compound & space group & case & method & volume per atom [A^3/atom] & lab value \\
\hline
tetragonal Y$_2$AsP & P4/mmm, tetragonal & - & LDA & 22.3 & - \\
rock salt rubidium fluoride & Fm-3m, cubic & - & GGA-PBEsol & 22.1 & volume = 22.43 Å³/atom (diffraction) \\
Hf2ZrC2N & I4mm & - & PET-OMAD-S (machine-learned potential) & 12.1 & - \\
rhombohedral AuPt & R-3m, rhombohedral & - & EAM (force field) & 16.0 & - \\
AlB2-type titanium diboride & - & under biaxial strain of -1.5% in the (0001) plane & RPBE & 8.5 & unstrained TiB2 (P6/mmm): volume = 8.55 Å³/atom (diffraction) \\
tetragonal ruthenium dioxide & P4$_2$/mnm, tetragonal & - & r²SCAN & 10.4 & volume = 10.46 Å³/atom (diffraction) \\
cubic magnesium silicide & Fm-3m, cubic & - & r²SCAN & 21.1 & volume = 21.22 Å³/atom (diffraction) \\
cubic gallium antimonide & - & at 2 gigapascals & r2SCAN+D4 & 27.5 & - \\
B2 TiRu & Pm-3m & +1% biaxial strain in the (110) plane & GGA-PBEsol & 14.3 & unstrained TiRu (Pm-3m): volume = 14.42 Å³/atom (diffraction) \\
AlAg & P4/mmm & - & LDA & 15.6 & AlAg (R-3m): volume = 17.18 Å³/atom (diffraction) \\
zinc blende SiGe & - & at 0.5 gigapascals & optB86b-vdW & 21.4 & - \\
rutile-type silica & - & - & BKS (force field) & 7.6 & volume = 7.75 Å³/atom (diffraction) \\
tetragonal AlGaP$_2$ & P-4m2, tetragonal & - & GFN1-xTB (tight binding) & 21.9 & - \\
In2PAs & R-3m & - & LDA & 21.0 & - \\
zinc blende cadmium selenide & F-43m, cubic & - & GGA-PBE & 29.9 & CdSe (P63mc): volume = 28.05 Å³/atom (diffraction) \\
wurtzite indium nitride & P6$_3$mc, hexagonal & at 20 gigapascals & GFN1-xTB (tight binding) & 14.7 & InN (P63mc) at ambient pressure: volume = 15.39 Å³/atom (diffraction) \\